Calculated properties

LiYF4 (lithium yttrium tetrafluoride) [R-3m] was studied in DFT-PBE, where its formation energy equals -3.61 eV atom⁻¹.
Within vdW-DF-C09, In3AlP2As2 [Cm] is found to have a formation energy of -0.26 eV atom⁻¹.
SnRbCsCl6 [F-43m] was studied in DFT-PBE, where its formation energy equals -1.53 eV atom⁻¹.
Al3CuNiCo [P3m1] was studied in DFT-PBEsol, where its formation energy equals -0.50 eV atom⁻¹.
VMo3S8 [P-6m2] was studied in MACE-MPA-0 (machine-learned potential) (remark: doubtful: it includes the strain energy of another functional's geometry), where its formation energy equals -0.83 eV atom⁻¹.
Bi4AgCo [P2_1/c] was studied in SevenNet-l3i5 (machine-learned potential), where its formation energy equals 0.10 eV atom⁻¹.
Within DFT (LDA), K2BiAsSnS6 [P3] is found to have a formation energy of -0.72 eV atom⁻¹.
As4SeS [P3m1] was studied in DFT (LDA) (remark: doubtful: it includes the strain energy of another functional's geometry), where its formation energy equals -0.04 eV atom⁻¹.
LuAlO3 (lutetium orthoaluminate) [Imma] was studied in MACE-MPA-0 (machine-learned potential), where its formation energy equals -3.47 eV atom⁻¹.
Within MS2, SnGe9 [Imm2] (remark: doubtful: it includes the strain energy of another functional's geometry) is found to have a formation energy of 0.02 eV atom⁻¹.
Within DFT-r2SCAN, ZrNb4N5 [R-3m] (remark: doubtful: it includes the strain energy of another functional's geometry) is found to have a formation energy of -1.31 eV atom⁻¹.
B3 aluminium antimonide was studied in PBE+SOC, where its formation energy equals -0.16 eV atom⁻¹. In the lab, it shows a formation enthalpy of -50.4 kJ/mol (298 K, tabulated standard enthalpy).
Within PET-OMat-S (machine-learned potential), ZrBaPCl [R3m] is found to have a formation energy of -1.33 eV atom⁻¹.
Within DFT-PBE, 2-manganese tetraphosphide [P-1] (remark: doubtful: it includes the strain energy of another functional's geometry) is found to have a formation energy of -0.39 eV atom⁻¹.
ZrNbSiO6 [P3m1] was studied in WC (remark: doubtful: it includes the strain energy of another functional's geometry), where its formation energy equals -2.68 eV atom⁻¹.
TaIr2WO8 [Cmm2] was studied in DFT-PBE (remark: doubtful: it includes the strain energy of another functional's geometry), where its formation energy equals -1.63 eV atom⁻¹.
Ta3SbO10 [Pmm2] was studied in DFT-PBEsol, where its formation energy equals -2.50 eV atom⁻¹.
Within MACE-MPA-0 (machine-learned potential), Ni6BPb2 [P-62m] is found to have a formation energy of 0.06 eV atom⁻¹.
CdSiAs2 [R3m] was studied in PET-MAD-S 1.6 (machine-learned potential), where its formation energy equals -0.03 eV atom⁻¹. Experimentally, CdSiAs2 (I-42d) has a formation enthalpy of -74.5 kJ/mol.
Within rev-vdW-DF2, NbMoSe2Te2 [P-6m2] is found to have a formation energy of -0.57 eV atom⁻¹.
Within PBE+U, Ta2CrCsO7 [Pmc2_1] is found to have a formation energy of -2.86 eV atom⁻¹.
Within revPBE, LiCa4GaAs4 [Cm] (remark: doubtful: it includes the strain energy of another functional's geometry) is found to have a formation energy of -0.98 eV atom⁻¹.
TaHfC2 [P-3m1] was studied in PET-OMAD-S (machine-learned potential), where its formation energy equals -0.42 eV atom⁻¹.
PbBaOS [R3m] was studied in DFT (LDA) (remark: doubtful: it includes the strain energy of another functional's geometry), where its formation energy equals -1.63 eV atom⁻¹.
Sn4SSe3 [Pmmm] was studied in PET-OMAD-S (machine-learned potential), where its formation energy equals -0.44 eV atom⁻¹.
Within DFT-r2SCAN, NiFeB2 [Amm2] (remark: doubtful: it includes the strain energy of another functional's geometry) is found to have a formation energy of -0.26 eV atom⁻¹.
Hf3GeO8 [P2/m] was studied in SCAN (remark: doubtful: it includes the strain energy of another functional's geometry), where its formation energy equals -3.32 eV atom⁻¹.
Within DFT-PBEsol, W4Li3O12 [Im-3m] is found to have a formation energy of -2.17 eV atom⁻¹.
Within rVV10, Hf2CS2 [I4/mmm] is found to have a formation energy of -0.91 eV atom⁻¹.
HfZrTi2O8 [Pmm2] was studied in DFT-r2SCAN, where its formation energy equals -3.42 eV atom⁻¹.
Al3Ga2P2As3 [Cm] was studied in rSCAN (remark: doubtful: it includes the strain energy of another functional's geometry), where its formation energy equals -0.60 eV atom⁻¹.
FeHfSr2O6 [P4/mmm] was studied in DFT-PBEsol, where its formation energy equals -2.76 eV atom⁻¹.